Calculated properties

Formula & Space group & System & Method & Remark & Calculated energy gap [eV] & experiment \\
\hline
tetragonal ScGaN$_2$ & P4/mmm, No. 123 & - & HSE06 hybrid DFT & - & 0.67 & - \\
CdZn5Te6 & P3m1 & - & r2SCAN+rVV10 & - & 1.51 & - \\
monoclinic PtNi$_3$Si$_4$ & Pm, No. 6 & (001)-plane biaxial strain: +1.5% & LAK & - & 0.00 & - \\
CdSiP2 & I-42d & - & HSE06@PBE & - & 2.00 & band gap = 2.2 eV \\
MgZnO2 & Pmn21 & - & HSE06@PBE & - & 3.65 & MgZnO2 (alloy, P63mc): band gap = 4.5 eV (film) \\
tetragonal LaRhGe$_3$ & I4mm, No. 107 & (110)-plane biaxial strain: +1.2% & AM05 & - & 0.00 & unstrained LaRhGe3 (I4mm): band gap = 0 eV (a metal, no gap) \\
monoclinic Mg$_2$CdZnO$_4$ & Pm, No. 6 & (001)-plane biaxial strain: +1.6%, cell clamped out of plane & HSE06@PBE & - & 2.71 & - \\
rhombohedral ScIn$_2$AlO$_6$ & R3, No. 146 & - & PBE0 & - & 5.00 & - \\
zinc-blende CuCl & F-43m & +3% uniaxial strain along [110] & GW (G0W0@PBE) & - & 1.41 & unstrained CuCl (F-43m): band gap = 3.4 eV \\
rhombohedral lutetium orthoaluminate (LuAlO$_3$) & R32, No. 155 & - & GGA-PBE & - & 4.37 & - \\
Hf$_3$S$_4$Se$_2$ & - & sheet & PBE0@PBE & - & 2.44 & - \\
ordered MgS$_{0.25}$Se$_{0.25}$Te$_{0.5}$ & P$\bar{4}$2m & (001)-plane biaxial strain: -1% & SCAN & - & 2.19 & - \\
tetragonal SmNiFeGa$_2$ & I$\bar{4}$m2, No. 119 & - & GGA-PBEsol & not the ground state & 0.00 & - \\
Ga4Te3Se & P-6m2 & - & PBE+D3(BJ) & doubtful: the gap is so narrow that the bands may be crossed or inverted & 0.06 & - \\
Ga4Se3S & - & sheet & GGA-PBEsol & - & 2.14 & - \\
beta-NaFeO2-type zinc germanium dinitride & - & - & HSE06+D3(BJ) & - & 2.95 & band gap = 3.4 eV (photoluminescence) \\
Au2WS4 & P-42m & -1.5% uniaxial strain along [110] & PBE0@PBE & - & 1.94 & - \\
TaNi3Cu3Ga & Pmmm & at 8 GPa & revTPSS & - & 0.00 & - \\
Zn$_2$K & Fd-3m & - & GGA-PBEsol & - & 0.00 & - \\
B2 common salt & Pm$\bar{3}$m, No. 221 & - & GW (G0W0@PBE) & - & 6.66 & NaCl (phase not stated): band gap = 8.5 eV (approximate, exciton absorption not clearly separated, optical absorption) \\
Li2GaScO4 & C2/m & - & GGA-PBEsol & - & 3.83 & - \\
monoclinic Sn$_3$SiO$_8$ & C2/m, No. 12 & - & GGA-PBE & - & 1.45 & - \\
orthorhombic TaMoGeSi$_3$ & Amm2, No. 38 & - & r2SCAN meta-GGA & - & 0.00 & - \\
tetragonal Zn$_2$SSe & P$\bar{4}$m2, No. 115 & (001)-plane biaxial strain: +2.25%, cell clamped out of plane & rVV10 & - & 1.04 & - \\
monoclinic WTi$_3$O$_8$ & P2/m, No. 10 & - & r2SCAN meta-GGA & - & 0.00 & - \\
B2 nickel monoaluminide & Pm$\bar{3}$m, No. 221 & ε_[110] = -2%, uniaxial & WC & - & 0.00 & unstrained NiAl (CsCl structure, Pm-3m): band gap = 0 eV (metallic, no gap) \\
tetragonal SnSi$_6$C$_7$ & I$\bar{4}$m2, No. 119 & - & GGA-PBE & - & 1.09 & - \\
cubic Mg$_3$NF$_3$ & Pm$\bar{3}$m, No. 221 & - & HSE06@PBE & - & 5.20 & - \\
trigonal Mg$_2$PI & P3m1, No. 156 & - & GW (G0W0@PBE) & - & 3.00 & - \\
rhombohedral IrCo & R$\bar{3}$m, No. 166 & - & GGA-PBEsol & - & 0.00 & - \\
tetragonal hafnium zirconate (HfZrO$_4$) & P$\bar{4}$m2, No. 115 & (001)-plane biaxial strain: -2% & GGA-PBEsol & - & 4.31 & - \\
trigonal WMoS$_2$Se$_2$ & P3m1, No. 156 & (0001)-plane biaxial strain: -1% & HSE06@PBE & - & 1.19 & WMoS2Se2 (alloy, P63/mmc): optical gap = 1.74 eV (nanostructure, UV-Vis absorbance) \\